Calculated properties

| Compound | Symmetry | Case | expt. | Functional | Remark | Result |
|---|---|---|---|---|---|---|
| defect stannite ZnIn$_{2}$Se$_{4}$ | - | - | ZnIn2Se4 (I-42m): band gap 1.82 eV (film, 293 K, optical absorption) | HSE06@PBE | - | computed E$_{gap}$ 1.56 eV |
| Sc$_{2}$O$_{3}$ | R3m | -1.2% [11$\bar{2}$0] uniaxial strain | unstrained Sc2O3 (body-centred cubic, Ia-3): density 3.864 g/cm³ | PBEsol | - | lattice parameter a 3.395 angstrom; lattice parameter c 18.27 angstrom; crystal density 3.805 g/cm3; mean NN distance 2.038 angstrom; shortest Sc–neighbor distance in the first coordination shell 1.960 angstrom; longest Sc bond length in the first coordination shell 2.270 angstrom |
| Pt2AuAg | P2/m | +3.6% shear strain between [010] and [001] | - | LDA | - | density of states within about 0.2 eV of the Fermi energy 0.476 states/eV per atom; total energy per atom referenced to zero strain 3.292 meV atom⁻¹; tangential stress 1.864 GPa |
| bcc Sb | - | - | - | RPBE | - | density of states within about 0.2 eV of the Fermi energy 0.649 states/eV per atom; mean Fermi velocity ⟨v$_{F}$⟩ 13.81 10⁵ m/s |
| Hf$_{2}$ZrTiO$_{8}$ | R3m | 6 GPa | - | PBE | - | computed E$_{gap}$ 1.98 eV |
| TiTa$_{2}$Nb$_{2}$N$_{5}$ | C2/m | +1% biaxial strain parallel to (010) | - | SevenNet-0 (machine-learned potential) | - | volume per atom 11.0 Å³/atom |
| CeSnO$_{4}$ | C2/c | - | - | SevenNet-0 (machine-learned potential) | without LO-TO splitting | highest optical phonon frequency at Γ 615 cm^-1 |
| α-Ti | P6$_{3}$/mmc | - | - | AM05 | - | density of states within about 0.2 eV of the Fermi energy 1.010 states/eV per atom |
| TiSSe | P3m1 | at the lattice parameters of ZrSSe | - | PBE+D3(BJ) | - | mean NN distance 2.515 angstrom; average distance from the Ti site to its 6 nearest neighbors 2.544 angstrom |
| CoPtNi$_{2}$Al$_{4}$ | I4/mmm | -1% biaxial strain parallel to (001) | - | PBE | - | strain perpendicular to the (001) plane 1.491 % |
| ZrGeSiO$_{6}$ | P2 | - | - | rigid-ion Morse (force field) | - | volume per atom 19.0 Å³/atom |
| MgO | Fm-3m | - | electronic permittivity 2.95 (NaCl type, infrared reflectivity oscillator fit), refractive index 1.736 (visible spectrum) | PBEsol | - | orientationally averaged electronic relative permittivity ε$_{r}$,∞ 3.272; n$_{avg}$ (long-wavelength limit, mean over directions) 1.809; linear birefringence (e-ray index minus o-ray index) 0.000 |
| GeSb$_{2}$Te$_{4}$ | I$\bar{4}$m2 | - | GeSb2Te4 (phase not stated): formation enthalpy -92 kJ/mol | PET-OMat-S (machine-learned potential) | - | ΔE$_{f}$ -0.02 eV atom⁻¹ |
| H2MnO2 | - | sheet | - | PW91 | without LO-TO splitting | highest optical phonon frequency at Γ 3654 cm^-1 |
| Fe$_{3}$Co$_{5}$ | Pmm2 | - | - | PET-OMat-S (machine-learned potential) | - | G$_{VRH}$ 139.4 GPa; E$_{Hill}$ 358.3 GPa; Poisson's ratio (Hill) 0.285; speed of sound (longitudinal, polycrystalline) 6.962 km s⁻¹; transverse sound velocity v$_{t}$ of the polycrystalline aggregate 3.815 km s⁻¹; Debye temperature derived from elastic moduli 587.4 K |
| orthorhombic GeSe | - | - | band gap 1.0 eV (single crystal, optical absorption) | GW (G0W0 from PBE) | - | computed E$_{gap}$ 1.18 eV |